First-principles data

## ordered Sn0.5Si0.5O2 (R-3m)
r2SCAN+rVV10 results
theoretical minimum direct energy gap: 3.507 eV

## alpha-Al2S3 (P61), under biaxial strain of -1% in the (0001) plane
vdW-DF-C09 results
theoretical minimum direct energy gap: 3.158 eV
experimental value: unstrained Al2S3 (α, P61): band gap = 4.1 eV (300 K)

## trigonal Se (P3221), under biaxial strain of -3.6% in the (10-10) plane
mBJ results
theoretical minimum direct energy gap: 1.262 eV
experimental value: unstrained Se (P3221): smallest direct gap = 1.95 eV (at an unstated temperature)

## WSeTe, sheet, +1.2% biaxial strain in its plane
HSE06@PBE results
theoretical minimum direct energy gap: 1.603 eV

## ordered AlP0.5Sb0.5 (P-4m2), ε_[100] = -1.2%, uniaxial
HSE06 hybrid DFT results
theoretical minimum direct energy gap: 1.155 eV

## AlGaPSb (R3m), under biaxial strain of +1.5% in the (10-10) plane
r2SCAN meta-GGA results
theoretical minimum direct energy gap: 0.689 eV

## Au3PS4 (Pmn21)
DFT (PBEsol) results
theoretical minimum direct energy gap: 1.228 eV

## Al3As2P (P3m1), external pressure of 3 GPa
DFT (PBEsol) results
theoretical minimum direct energy gap: 2.281 eV